Computed values

With r2SCAN, we obtain for MnP-type molybdenum monoarsenide (space group Pnma, orthorhombic) a unit-cell parameter a of 6.038 angstrom, a length of lattice vector b of 3.380 angstrom, a c-axis length of 6.373 angstrom, a theoretical density of 8.724 g/cm³, a mean nearest-neighbour distance of 2.538 angstrom and a shortest bond length from Mo to its first coordination sphere of 2.538 angstrom.

Calculations on δ-vanadyl phosphate with r2SCAN yield a unit-cell parameter a of 9.093 angstrom, a c-axis length of 8.649 angstrom, a theoretical density of 3.008 g/cm³, a mean nearest-neighbour distance of 1.539 angstrom, a shortest bond length from V to its first coordination sphere of 1.561 angstrom and a longest V–neighbour distance in the first coordination sphere of 1.561 angstrom. Experiment gives it a = 9.055, c = 8.608 Å (powder X-ray diffraction).

With r2SCAN, we obtain for ZrFeGa5 (space group P4/mmm, tetragonal) a unit-cell parameter a of 4.079 angstrom, a c-axis length of 6.686 angstrom, a theoretical density of 7.398 g/cm³ and a mean nearest-neighbour distance of 2.544 angstrom.

Calculations on Y9ZnGa2 (space group Cmmm, orthorhombic) with PBEsol yield a unit-cell parameter a of 4.949 angstrom, a length of lattice vector b of 14.86 angstrom, a c-axis length of 8.698 angstrom, a theoretical density of 5.218 g/cm³ and a mean nearest-neighbour distance of 3.155 angstrom.

Calculations on Fe3Ir (space group P63/mmc) (+1.5% biaxial strain in the (0001) plane) with r2SCAN yield a unit-cell parameter a of 5.141 angstrom, a c-axis length of 3.942 angstrom, a theoretical density of 13.24 g/cm³, a mean nearest-neighbour distance of 2.445 angstrom, a shortest bond length from Ir to its first coordination sphere of 2.513 angstrom and a longest Ir–neighbour distance in the first coordination sphere of 2.572 angstrom.

Calculations on IrTe6I3 (space group R-3c) with r2SCAN+rVV10 yield a unit-cell parameter a of 15.48 angstrom, a c-axis length of 10.01 angstrom, a theoretical density of 6.418 g/cm³ and a mean nearest-neighbour distance of 2.808 angstrom.

With PBEsol, we obtain for Zn2SnSe4 (space group I-42m, tetragonal) a unit-cell parameter a of 5.596 angstrom, a c-axis length of 11.15 angstrom, a theoretical density of 5.379 g/cm³ and a mean nearest-neighbour distance of 2.468 angstrom.

With r2SCAN, we obtain for Sc3S4 (space group C2/m) (-1.5% biaxial strain in the (010) plane) a unit-cell parameter a of 12.04 angstrom, a length of lattice vector b of 3.711 angstrom, a c-axis length of 6.312 angstrom, a theoretical density of 3.159 g/cm³, a mean nearest-neighbour distance of 2.540 angstrom and a shortest bond length from Sc to its first coordination sphere of 2.515 angstrom.

With r2SCAN, we obtain for Ti3ZrBi2P2 (space group P3m1) (P3m1 order with 27% unlike pairs) a unit-cell parameter a of 3.725 angstrom, a c-axis length of 13.05 angstrom, a theoretical density of 7.572 g/cm³ and a mean nearest-neighbour distance of 2.588 angstrom.

Calculations on LuZrNO2 (space group I212121, orthorhombic) (pressure: 8 GPa) with HSE06 yield a unit-cell parameter a of 5.532 angstrom, a length of lattice vector b of 5.682 angstrom, a c-axis length of 7.985 angstrom, a theoretical density of 8.262 g/cm³, a mean nearest-neighbour distance of 2.110 angstrom and an average distance from the Lu site to its 5 nearest neighbors of 2.258 angstrom.

With r2SCAN, we obtain for Ru2Cu7Al3 (space group I-4m2, tetragonal) (+2% equibiaxial strain in (001)) a unit-cell parameter a of 3.759 angstrom, a c-axis length of 21.28 angstrom, a theoretical density of 8.037 g/cm³, a mean nearest-neighbour distance of 2.549 angstrom, a shortest bond length from Cu to its first coordination sphere of 2.514 angstrom and a longest Cu–neighbour distance in the first coordination sphere of 2.663 angstrom.

Calculations on Mg2ZnBN3 (space group P63/mmc, hexagonal) (-2.25% equibiaxial strain in (0001)) with HSE06 yield a unit-cell parameter a of 3.376 angstrom, a c-axis length of 16.62 angstrom, a theoretical density of 3.378 g/cm³, a mean nearest-neighbour distance of 1.721 angstrom, a shortest bond length from Mg to its first coordination sphere of 2.076 angstrom and a longest Mg–neighbour distance in the first coordination sphere of 2.109 angstrom.